DFT results

[r2SCAN+D3(BJ)] rhombohedral AlBiO3 (remark: without LO-TO splitting): highest phonon wavenumber at q = 0 (without LO–TO splitting) = 753 cm^-1
[DFT-r2SCAN] RuYKH6 in F-43m: mean atomic volume = 11 Å^3/atom
[PET-OMat-S (machine-learned potential)] SrPtTe in I41md, on the lattice of BaPtTe (remark: without LO-TO splitting): highest phonon wavenumber at q = 0 (without LO–TO splitting) = 146 cm^-1
[DFT-HSE06] La2Ir2Ag in Immm: theoretical E_gap = 0.0 eV
[HSE12s] InRu3Ti4 in P4/mmm: theoretical E_gap = 0.0 eV
[DFT-r2SCAN] La2SbSe in P4/mmm: enthalpy of formation = -1.9 eV per atom
[PBEsol+DMFT] ZnMnIn2F6 in Fm-3m, -2% isotropic strain within the (110) plane: max. long-lived d moment (PM state) = 4.909 Bohr magnetons, max. instantaneous d moment = 4.918 Bohr magnetons
[DFT-PBEsol] Hf4GaSi in I422: enthalpy of formation = -0.6 eV per atom
[DFT (LDA)] PtSrGe3 in Fmm2: mean atomic volume = 20 Å^3/atom
[DFT-r2SCAN] cadmium metastannate (CdSnO3) in P21/m, [010] axis strained uniaxially by -0.75%: lowest zone-centre optic mode frequency (negative when imaginary) = 54.63 cm^-1, mean clamped-ion dielectric constant = 3.988, n_∞ (orientational average) = 1.997
[DFT-r2SCAN] ordered InP0.8Sb0.2 in Cm, [100] axis strained uniaxially by +3%: energy difference ΔE with respect to the unstrained lattice = 7.377 meV/atom, uniaxial normal stress (compression negative) = 2.872 GPa
[TPSS] Ta4C3O in Pm-3m (remark: doubtful: it includes the strain energy of another functional's geometry): ΔE_mix vs. Fm-3m TaC and Fm-3m TaO = -36.77 meV/atom
[DFT-HSE06] LiAgGa2Te4 in I-4, +3.6% uniaxial strain along [110] (remark: without LO-TO splitting): highest phonon wavenumber at q = 0 (without LO–TO splitting) = 300 cm^-1
[DFT-r2SCAN] AlLi2BaS4 in I222: mean atomic volume = 22 Å^3/atom
[PET-OMAD-S (machine-learned potential)] Al4Cu in I4/mmm: enthalpy of formation = -0.1 eV per atom
[PET-OMAD-S (machine-learned potential)] ZnHg2SeTe2 in Imm2, [100] axis strained uniaxially by -2.4%: lowest zone-centre optic mode frequency (negative when imaginary) = 14.15 cm^-1
[rSCAN] RhMo2Ti3 in P4/mmm: near-Fermi-level density of states (DOS, window half-width ≈ 0.2 eV) = 0.944 states/eV per atom
[HSE06+D3(BJ)] Ti3S4Te2 in P3m1: bulk modulus = 46 GPa
[DFT-PBEsol] InZr4B2S in P-6m2: electron-phonon resistivity at 300 K = 47 μΩ·cm
[rev-vdW-DF2] As5P3 in P3m1, [11-20] axis strained uniaxially by +2%: near-Fermi-level density of states (DOS, window half-width ≈ 0.2 eV) = 0.155 states/eV per atom
[DFT-PBEsol] AuIn4Sb4As in Imm2: longitudinal wave velocity of the polycrystalline aggregate = 3.049 km/s, transverse wave speed c_T in a polycrystalline solid = 1.146 km/s, Θ_D (elastic) = 122.0 K
[vdW-DF3-opt1] In2ScYN4 in P4mm: hole effective mass m_h* harmonically averaged over directions = 0.754 mₑ
[DFT-r2SCAN] In2ScKI5Cl in P1: mean atomic volume = 42 Å^3/atom
[DFT (LDA)] GaAuTiSc in P4mm: near-Fermi-level density of states (DOS, window half-width ≈ 0.2 eV) = 0.871 states/eV per atom, avg. Fermi velocity v_F = 2.943 10⁵ m/s
[DFT-HSE06] RhIrW2 in I4/mmm: theoretical E_gap = 0.0 eV
[DFT-r2SCAN] tetragonal zircon BiVO4 in I41/amd, -1.6% biaxial strain in the (001) plane: unit-cell parameter a = 7.187 angstrom, unit-cell edge length c = 6.512 angstrom, density = 6.397 g/cm^3, mean NN distance = 1.815 angstrom, smallest first-neighbour distance of bismuth = 2.342 angstrom, maximum distance from Bi to its first-shell neighbors = 2.527 angstrom; vs experiment: unstrained BiVO4 (I41/amd): a = 7.3, c = 6.457 Å (powder); unstrained BiVO4 (dreyerite, I41/amd): density 6.25 g/cm³ (X-ray)
[DFT (LDA)] Pd3Zn2Sr in P6/mmm: near-Fermi-level density of states (DOS, window half-width ≈ 0.4 eV) = 0.320 states/eV per atom
[DFT-r2SCAN] GaPdNb in P63/mmc: mean atomic volume = 16 Å^3/atom
[OFR2] GaZn2AuSr in Imm2: near-Fermi-level density of states (DOS, window half-width ≈ 0.2 eV) = 0.472 states/eV per atom
[rev-vdW-DF2] BiScS2 in P1: mean atomic volume = 25 Å^3/atom
[DFT-HSE06] VMoCr2N4 in P3m1, +1.6% isotropic strain within the (0001) plane: mean atomic volume = 9 Å^3/atom
[PBEsol+DMFT] GeNbSi2C3Sn in Cm: max. long-lived d moment (PM state) = 0.493 Bohr magnetons, max. instantaneous d moment = 1.703 Bohr magnetons, m*/m_band = 1.504